Calculated properties

| Compound | Symmetry | Case | Theory | Computed energy gap [eV] | measured |
|---|---|---|---|---|---|
| Cu2Sn3 | - | (0001) film, thickness ~13 Å, In replacing the outermost Sn atoms | HSE06 hybrid DFT | 0.00 | - |
| Al2AsInP2 | No. 186 | - | HISS | 1.81 | - |
| As2InPd7Sb2 | No. 12 | (001) face, thickness t = 15.1 Å | HSE06 hybrid DFT | 0.00 | - |
| Fe13SnGe2 | P4/mmm | - | SCAN+rVV10 | 0.00 | - |
| NbPdSi | No. 189 | (10-10) face, thickness t = 14.8 Å | r2SCAN+rVV10 | 0.00 | - |
| TaGa2Al | I4/mmm | (100) surface, 7.6 Å film | optB88-vdW | 0.00 | - |
| Cs2F6Pb | No. 164 | (11-20) face, thickness t = 12.8 Å | HSEsol | 5.56 | - |
| Hf3Sc3Au8 | Amm2 | - | HSE06 hybrid DFT | 0.00 | - |
| CoNiZr2 | No. 11 | (100) face, thickness t = 9.8 Å | HSE06 hybrid DFT | 0.00 | - |
| BaGa2Ir | No. 166 | (11-20) face, thickness t = 12.8 Å | HSE06 hybrid DFT | 0.00 | - |
| Na2ZnTiSSe3 | Cm | - | HSE06 hybrid DFT | 1.61 | - |
| HfZr2Ga2 | P4/mbm | (101) surface, 11.5 Å film | HSE06 hybrid DFT | 0.00 | - |
| ZrTi2MoGe2 | P4mm | - | HSE06 hybrid DFT | 0.00 | - |
| ordered Sn1.5Ge1.5Cl8 | No. 1 | - | HSE06 hybrid DFT | 2.50 | - |
| Al2Mo3Ti3 | No. 155 | (10-10) face, thickness t = 10.2 Å | r2SCAN meta-GGA | 0.00 | - |
| Cr4Hf3Ta4Ti | No. 10 | - | HSE06 hybrid DFT | 0.00 | - |
| Hf3Ni2Si3Ge | Cm | - | HSE06 hybrid DFT | 0.00 | - |
| Ca2Ge3O8 | No. 12 | (110) face, thickness t = 5.1 Å | HSE06 hybrid DFT | 4.87 | - |
| GaHf2Nb | - | (110) film, slab thickness of about 7 Å | r2SCAN meta-GGA | 0.00 | - |
| MnFeGe | Cmcm | - | r2SCAN meta-GGA | 0.00 | - |
| Ag2GeS3 | No. 9 | (010) face, thickness t = 6.0 Å | rev-vdW-DF2 | 1.21 | Ag2GeS3 (Cmc21): optical gap 2.04 eV (extrapolated as for an indirect gap, at an unstated temperature, by diffuse reflectance, on a polycrystalline sample) |
| Ag2Al | No. 15 | - | MGGAC | 0.00 | - |
| AuBaSc | No. 129 | (100) face, thickness t = 14.5 Å | rev-vdW-DF2 | 0.00 | - |
| HNZr | No. 216 | (110) face, thickness t = 8.8 Å | HSE06 hybrid DFT | 2.32 | - |
| CdGeK2Se4 | No. 121 | - | WC | 1.82 | - |
| BiCs2F6 | No. 164 | (10-10) face, thickness t = 5.6 Å | HSE06 hybrid DFT | 0.00 | - |
| Ra2TeF2 | I4/mmm | (100) surface, 4.4 Å film | HSE06 hybrid DFT | 2.30 | - |
| Al5NiRu4 | No. 123 | (110) face, thickness t = 8.4 Å | BEEF-vdW | 0.00 | - |
| Pd4Ag | Immm | (001) surface, 6.9 Å film | HISS | 0.00 | - |
| O8W2Zr | No. 15 | - | HSE06 hybrid DFT | 4.50 | O8W2Zr (P213): band gap 4.0 eV |
| Pd5Au | C2/m | (010) surface, 4.1 Å film | optB88-vdW | 0.00 | - |
| Ba3Ge2Mg | No. 72 | (100) face, thickness t = 11.5 Å | HSE06 hybrid DFT | 0.00 | - |